First-principles data

Task: estimate the DFT-r2SCAN result for CsZnBr3 (space group R3m).
Answer: calculated density 4.01 g/cm3, decomposition energy ΔE_d (compound minus competing phases) 61 meV atom⁻¹ and E_coh 2.66 eV/atom

Task: estimate the DFT-r2SCAN result for the lutetium osmium boride LuOsB2 (space group #62).
Answer: mean atomic volume 11.9 Å³/atom

Task: estimate the DFT-r2SCAN result for the yttrium nickel gallium germanide Y2Ni2Ga7Ge (space group #107).
Answer: calculated density 6.85 g/cm3, decomposition energy ΔE_d (compound minus competing phases) 16 meV atom⁻¹, E_coh 3.99 eV/atom and N(E_F) 0.31 per eV per atom

Q: What does DFT-r2SCAN give for LiCaSb (space group P-62m)?
A: The E_f is -1.10 eV/atom.

Q: What does DFT-r2SCAN give for the sodium thorium phosphide Na2ThP2 (space group #164) (temperature: 600, doping: 21)?
A: The conductivity effective mass m*_c at 600 K for an electron concentration of 10²¹ cm⁻³ is 1.13 m₀, the n-type Fermi surface complexity factor N_v*K* (10²¹ cm⁻³, 600 K) is 4.2, the best-axis power factor S²σ at optimal electron doping at 600 K for a relaxation time of 10 fs is 67.8 μW/(cm K²), the m*_cond (p = 10²¹ cm⁻³, T = 600 K) is 1.57 m₀, the Fermi surface complexity factor at a hole concentration of 10²¹ cm⁻³ and 600 K is 5.1 and the (S²σ)_max for hole doping along the highest-PF axis (CRTA, τ = 10 fs, T = 600 K) is 84.9 μW/(cm K²).

Q: What does DFT-HSE06 give for In2S3 (indium sulfide) (space group #109)?
A: The E_f is -0.64 eV/atom.
In the lab, In2S3 (I41/amd) shows a formation enthalpy of -85 kcal/mol (298 K).

Task: estimate the r²SCAN, of the electrons alone, at long wavelengths result for Ba2SmTaO6 (barium samarium tantalate) (space group #148).
Answer: optical index n 2.076 and refractive index anisotropy (Δn) 0.018

Q: What does DD-RSH-CAM with spin-orbit coupling give for the sodium gallium sulfide Na2Ga2S3 (space group #12)?
A: The calculated energy band gap is 3.57 eV.

Q: What does DFT-HSE06 give for Hg3W7As2S12 (space group #1)?
A: The calculated E_g (direct) is 1.91 eV, the calculated density is 5.95 g/cm3 and the decomposition energy ΔE_d (compound minus competing phases) is 28 meV atom⁻¹.

Q: What does DFT-r2SCAN give for the zirconium beryllium boride ZrBeB (space group #71)?
A: The E_f is -0.60 eV/atom.

Task: estimate the r²SCAN+rVV10 result for HgZnCr2O8 (space group C2/m).
Answer: E_f -1.58 eV/atom

Task: estimate the r²SCAN+rVV10 result for the thallium lead selenide Tl2PbSe2 (space group #164).
Answer: net magnetic moment μ 0.00 μB per atom

Q: What does DFT-HSE06 give for HoOBr (holmium oxybromide) (space group #129) (remark: 4f levels left out)?
A: The calculated energy band gap is 5.65 eV.

Q: What does DFT-r2SCAN give for β-germanium nitride (space group #176)?
A: The calculated density is 5.27 g/cm3, the decomposition energy ΔE_d (compound minus competing phases) is -155 meV atom⁻¹ and the E_coh is 4.56 eV/atom.
Measurements on Ge3N4 (rhombohedral, R-3) find a density of 5.25 g/cm³ (pycnometry).

Q: What does r²SCAN+D4 give for SbSI (antimony sulfoiodide) (space group #12)?
A: The E_f is -0.36 eV/atom.
In experiments on SbSI (phase not stated), the formation enthalpy is -25.4 kcal/mol (vapour pressure measurement).

Task: estimate the DFT-r2SCAN result for VSi2 (vanadium disilicide) (space group #139).
Answer: mean atomic volume 12.6 Å³/atom
As measured, VSi2 (P6422) has a volume of 12.82 Å³/atom (diffraction).

Q: What does rev-vdW-DF2 give for 6R-lead iodide?
A: The E_f is -0.63 eV/atom.
When PbI2 (P-3m1) is measured, the formation enthalpy is -175 kJ/mol (298 K).

Q: What does DFT-r2SCAN give for B2 ScCu (space group #221)?
A: The resistivity ρ at 300 K is 23.2 μΩ·cm.

Task: estimate the phonons alone in r²SCAN, at 300 K result for the Mg-Hf compound MgHf (space group #129).
Answer: r2SCAN electron mean free path at room temperature 16.4 nm

Task: estimate the DFT-r2SCAN result for NaN3 (space group I4/mcm) (remark: without LO-TO splitting).
Answer: highest optical phonon frequency at Γ 2149 cm⁻¹

Q: What does r²SCAN+rVV10 give for AgTeSe (space group P-3m1)?
A: The calculated density is 7.41 g/cm3, the decomposition energy ΔE_d (compound minus competing phases) is 84 meV atom⁻¹, the E_coh is 2.78 eV/atom and the N(E_F) is 0.43 per eV per atom.

Task: estimate the r²SCAN+rVV10 result for PtTeSe (space group #156).
Answer: net magnetic moment μ 0.00 μB per atom

Task: estimate the DFT-r2SCAN result for the praseodymium rhenium osmium boride PrReOsB2 (space group #22).
Answer: calculated density 11.63 g/cm3, decomposition energy ΔE_d (compound minus competing phases) 99 meV atom⁻¹ and N(E_F) 0.54 per eV per atom

Task: estimate the DFT-r2SCAN result for Ca3Lu6Cu5Si5 (space group P-6m2).
Answer: mean atomic volume 22.8 Å³/atom

Q: What does DFT-r2SCAN give for Cs2Te2S (space group Cc)?
A: The electronic dielectric permittivity ε_el (r2SCAN meta-GGA) is 6.30.

Task: estimate the r²SCAN, from the optical spectrum result for the silver copper selenide AgCu2Se2 (space group #113).
Answer: intraband plasma frequency 2.26 eV

Q: What does r²SCAN+rVV10 give for Sr(ClO4)2 (strontium perchlorate) (space group #126)?
A: The calculated density is 2.67 g/cm3 and the E_coh is 3.25 eV/atom.
In experiments on Sr(ClO4)2 (phase not stated), the density is 2.973 g/cm³.

Task: estimate the DFT-HSE06 result for YSnSbO6 (space group #102).
Answer: E_f -2.14 eV/atom

Q: What does isotropic Eliashberg theory in PBEsol give for the Ta-Nb-Ru compound Ta2NbRu (space group #225)?
A: The isotropic Eliashberg T_c is 0.0 K.

Task: estimate the DFT-r2SCAN result for the sodium lanthanum tantalum oxide NaLa2TaO6 (space group #14) (temperature: 300).
Answer: c-axis κ_lat at room temperature from first-principles Boltzmann transport (r²SCAN) 2.00 W/(m·K)

Q: What does r²SCAN+rVV10 give for the indium rhenium oxide InReO4 (space group #88)?
A: The net magnetic moment μ is 0.00 μB per atom.

Q: What does r²SCAN+rVV10 give for RbReO2Cl4 (space group #8) (spin-unpolarized)?
A: The E_f is -1.46 eV/atom.